Computed values

| formula | symmetry | case | method | remark | result | experiment |
|---|---|---|---|---|---|---|
| zinc-blende tin carbide(1 1 0) slab | - | 9.0 Å layer with hydrogen surface passivation | r2SCAN+D3(BJ) | - | E_vac − E_VBM 4.68 eV | - |
| orthorhombic SnTi3 | - | - | PBEsol | - | D(E) averaged from about 0.2 eV below to about 0.2 eV above EF 0.935 states/eV per atom | - |
| AlGaNP | R3m | zinc substitutional on aluminum, 1 out of 7 | RPBE | doubtful | total spin magnetic moment of the cell 0.047 Bohr magnetons; maximum spin magnetic moment on a single atom 0.004 Bohr magnetons | - |
| β-zirconium monosilicide(0 1 0) slab | - | slab thickness = 19.8 Å | PBE | - | D(E) averaged from about 0.2 eV below to about 0.2 eV above EF 0.598 states/eV per atom | - |
| Li2ClF(1 1 0) slab | P4/mmm | slab thickness = 11.9 Å | HSE06@PBE | doubtful: the cells may differ in a second way, such as a distortion that only some of them made, so their differences needn't come from the stated change | EA 1.00 eV | - |
| NiCoGeSi | Pmn21 | - | PBE | - | D(E) averaged from about 0.2 eV below to about 0.2 eV above EF 0.340 states/eV per atom | - |
| Sn2PbBaO6 | P4/mmm | - | mBJ | - | theoretical electronic band gap 2.49 eV | - |
| wurtzite indium arsenide | - | - | r²SCAN | doubtful: the gap is so narrow that the bands may be crossed or inverted | theoretical electronic band gap 0.13 eV | InAs (wurtzite, P63mc): band gap 0.44 eV (nanostructure, 300 K, polarized photocurrent spectroscopy) |
| ZrCo2Si2(1 0 0) slab | I4/mmm | slab thickness = 7.4 Å | PBEsol | - | γ_surf 2.88 J m-2 | - |
| ordered Ge1.5Sn1.5N4 | R-3m | - | PBE | - | me* 0.10 m_e | - |
| GaInS3(11-20) slab | R3c | slab thickness = 9.5 Å | PBEsol | - | E_vac − E_VBM 6.46 eV | - |
| alpha-HgI2 | P42/nmc | - | r2SCAN+D3(BJ) | - | cell parameter a 4.421 Å; cell length c 12.56 Å; volumetric mass density 6.144 g/cm^3; mean nearest-neighbour (NN) spacing 2.828 Å; average interlayer spacing 6.283 Å | a = 4.356, c = 12.34 Å (red), density 6.4 g/cm³ (α, tetragonal) |
| HfZrTi4N6 | Pm | - | PBE | - | average volume per atom 10.5 Å³/atom | - |
| TiO2 | Fd-3m | Ga substituting for Ti, 1 in 8 | PBE | - | cell parameter a 8.412 Å; mean distance between the dopant and its 4 nearest neighbours 1.842 Å; per-atom volume change ΔV/V0 0.285 % | - |
| SnInAgCu(11-20) slab | P3m1 | slab thickness = 8.5 Å | PBEsol | - | γ_surf 0.54 J m-2 | - |
| Al3Ga2InAs6 | Cm | - | PBEsol | - | average distance between As and its 4 nearest neighbours 2.485 Å | - |
| Sn2Pt2Se7S | - | sheet | PBEsol | - | hole effective mass (harmonic mean over directions) 0.418 m_e; enthalpy of mixing from the two-dimensional end members SnPtS4 and SnPtSe4 of the same structure type 5.069 meV atom⁻¹ | - |
| Zn6SnMgO8 | Cm | - | r²SCAN | - | average distance between Mg and its 4 nearest neighbours 1.958 Å; average distance between Sn and its 4 nearest neighbours 2.275 Å | - |
| Zn4Mg3LiCa2Ba2 | Pm | - | PBE | - | formation energy -0.12 eV per atom | - |
| Ni2Al5 | C2/m | - | EAM (force field) | doubtful: it relaxed to a cell whose proportions differ from the given one's by over 8% | modulus of rigidity (Hill average) 52.43 GPa; Hill Young's modulus EH 138.0 GPa; Poisson's ratio (Hill) 0.316; polycrystalline P-wave velocity 6.666 km/s; S-wave velocity of the polycrystalline material 3.455 km/s; elastic Debye temperature θD 482.0 K | - |
| hexagonal delafossite CuScO2(11-20) slab | - | slab thickness = 8.0 Å | optB86b-vdW | - | theoretical lowest direct band-gap energy E_dir 2.123 eV | bulk CuScO2 (3-layer polytype, R-3m): optical gap 3.88 eV (powder, UV-vis absorption spectra) |
| MnP-type nickel monosilicide(0 0 1) slab | Pnma | slab thickness = 8.3 Å | vdW-DF-cx | - | theoretical electronic band gap 0.00 eV | bulk NiSi (Pnma): band gap 0 eV (a metal, no gap) |
| aluminum sulfide | R-3c | neutral sulfur-on-aluminum antisite defect, periodic cell with 30 atoms | LDA | - | total spin magnetic moment of the cell 0.937 Bohr magnetons; maximum spin magnetic moment on a single atom 0.215 Bohr magnetons | - |
| ordered Si0.125Ge0.875 | R3m | neutral vacancy on the germanium sublattice (site 3 of 3), +1.6% biaxial (111) strain, 32-atom supercell, Si-rich conditions | optB88-vdW | doubtful: it includes the strain energy of another functional's geometry | formation energy 2.50 eV | - |